Computed values

formula; space group; theory; incompressibility [GPa]; lab value
AlGa5N6; No. 146; GFN1-xTB (tight binding); 98; -
Mg3Pd2In; No. 123; MACE-MPA-0 (machine-learned potential); 59; -
CdSb2S4; No. 12; PET-OMat-S+D3(BJ) (machine-learned potential); 28; -
Li2HgSiS3Se; No. 8; DFT-PBEsol; 43; -
Sr2Zn2GeSn; P-6m2; DFT-HSE06; 44; -
ordered CuTa0.25Nb0.75O3; No. 5; MACE-MPA-0 (machine-learned potential); 59; -
CsGaBr3; No. 12; PET-OMat-S (machine-learned potential); 5; -
SrMg5; No. 191; vdW-DF2; 28; -
Nb3Mo2Ru; No. 123; DFT-PBEsol; 240; -
NbNi2Cu; No. 123; DFT-PBEsol; 200; -
Pb2FeO2F2; No. 139; PET-OMat-S (machine-learned potential); 88; -
Ni2CuIn; No. 123; HSE12s; 141; -
MgSe; No. 59; DFT-PBEsol; 32; MgSe (Fm-3m): bulk modulus = 62.8 GPa (powder, energy-dispersive X-ray diffraction under pressure)
GaAl5PAs5; No. 156; GFN1-xTB (tight binding); 66; -
K2NaI2Br; Immm; PET-OMat-S (machine-learned potential); 12; -
B2NP; P-4m2; PET-OMat-S (machine-learned potential); 225; -